First-principles data

formula & space group & system & experiment & method & remark & result \\
\hline
RuNiAl4 & R-3m & +1% biaxial strain in the (10-10) plane & - & AM05 & - & density of states within about 0.2 eV of the Fermi level 0.544 states/eV per atom \\
rhombohedral PbSi4C3Ge2 & R3m & - & - & GFN1-xTB (tight binding) & - & density of states within about 0.2 eV of the Fermi level 0.155 states/eV per atom \\
hexagonal iridium disulphide & P63/mmc & - & - & r2SCAN & - & density of states within about 0.2 eV of the Fermi level 0.751 states/eV per atom \\
monoclinic ordered In0.375Al0.625 & P2/m & - & - & r2SCAN & doubtful: the cells may differ in a second way, such as a distortion that only some of them made, so their differences needn't come from the stated change & density of states within about 0.2 eV of the Fermi level 0.365 states/eV per atom \\
hexagonal LuRu3B2 & P6/mmm & biaxial ε∥ = +1.5%, (0001) plane & - & r2SCAN & - & density of states within about 0.2 eV of the Fermi level 0.620 states/eV per atom; energy relative to the unstrained cell 7.913 meV/atom; mean in-plane stress, positive in tension 6.741 GPa \\
orthorhombic Hf2Ti2NbN5 & Imm2 & - & - & PBEsol & - & density of states within about 0.2 eV of the Fermi level 0.419 states/eV per atom \\
cubic iron platinum & Pm-3m & in the FeNi lattice & unstrained FePt (P4/mmm): ordered moment 2.8 μB (for Fe) & r2SCAN & - & density of states within about 0.2 eV of the Fermi level 0.876 states/eV per atom; mean Fermi velocity 4.347 10⁵ m/s; spin polarisation near the Fermi level -80.18 %; largest spin moment on one atom 2.941 μB \\
trigonal Nb3VC2N2 & P3m1 & - & - & PBE & - & density of states within about 0.2 eV of the Fermi level 0.582 states/eV per atom \\